Computed values

zinc-blende GaP (F-43m), (110) surface, 11.7 Å film by DFT-r2SCAN → CBM depth below vacuum 4.12 eV; vs observed: electron affinity 3.74 eV ((110) face, photoemission ionisation energy less the band gap)
InGaAlAs₃ (Imm2, no. 44), neutral In antisite on the Ga site (In_Ga), 30-atom supercell, elemental reference states by DFT (LDA) (remark: doubtful: it includes the strain energy of another functional's geometry) → E_form -0.06 eV
NaTaO3 (R-3) by r2SCAN+D3(BJ) → formation energy -2.89 eV atom⁻¹; vs observed: NaTaO3 (orthorhombic perovskite, Pnma): formation enthalpy -1378 kJ/mol (powder, 298 K, oxide melt solution calorimetry with thermochemical cycle)
ordered GeAs₀.₅P₀.₅ (Cm, no. 8), nanosheet, 1-layer by PBE0@PBE (remark: doubtful) → CBM depth below vacuum 3.14 eV
Zn4S3Se (P3m1), neutral Zn vacancy (site 4 of 4), 32-atom cell, from the pure elements by PBE+D3 (remark: doubtful: it includes the strain energy of another functional's geometry) → E_form 3.75 eV
ordered Sb₂S₁.₅Se₁.₅ (Pm, no. 6) by HSE06@PBE → calculated largest eigenvalue gap in the neighborhood of the Fermi level 1.280 eV, calculated energy gap between occupied and unoccupied states 1.280 eV; vs observed: Sb2S1.5Se1.5 (alloy, Pnma): band gap 1.33 eV (nanostructure, optical absorption)
MgH2MoO5 (P-1), neutral Mg vacancy, 36-atom cell, from the pure elements by DFT-PBEsol → E_form 8.70 eV
ordered Cs₀.₅Na₀.₅F (11-20) surface (R-3m, no. 166), 3.8 Å thin film by DFT-PBEsol (remark: doubtful: the pseudopotential, basis or grid may have caused an error) → calculated band-gap energy 5.52 eV
Th₃Co₃SnPb₂ (Amm2, no. 38) by DFT-PBEsol → density of states within about 0.4 eV of the Fermi energy 0.515 states/eV per atom, E_mix (ref. ThCoSn and ThCoPb, both P-62m) -4.283 meV per atom
IrMoO5 (Amm2), (010) surface, 7.9 Å film by revPBE → calculated band-gap energy 0.00 eV
Ba₂CaPbNb₄O₁₂ (I4/mmm, no. 139) by DFT-PBEsol → ρ_calc 6.825 g/cm³, average nearest-neighbour interatomic distance 2.179 Å, unit-cell edge length a 5.720 Å, lattice constant c 16.14 Å, average nearest-neighbor distance around Ca (CN = 12) 2.826 Å, average nearest-neighbor distance around Pb (CN = 12) 2.845 Å
ordered Mo₀.₇₅W₀.₂₅PBr, nanosheet by DFT-PBEsol (remark: doubtful) → CBM depth below vacuum 3.18 eV
ordered GeS₀.₅Se₀.₅ (P2₁/m, no. 11) by WC → conduction-band effective mass 0.25 m_e
CsRbAgSbCl₆ (F-43m, no. 216) by DFT (LDA) → reciprocal of the direction-averaged inverse hole effective mass 0.306 m_e, G_VRH 12.77 GPa, polycrystalline Young's modulus (Hill) 34.42 GPa, Γ-point frequency of the computational cell's topmost phonon branch 289.3 cm-1, Hill-averaged Poisson ratio 0.347, speed of sound (longitudinal, polycrystalline) 3.743 km s⁻¹
InGaNSb (P3m1, no. 156) by DFT-PBEsol → V/N 21.3 Å3/atom
CsRb3PbCl6 (R-3c) by DFT-PBE → formation energy -1.78 eV atom⁻¹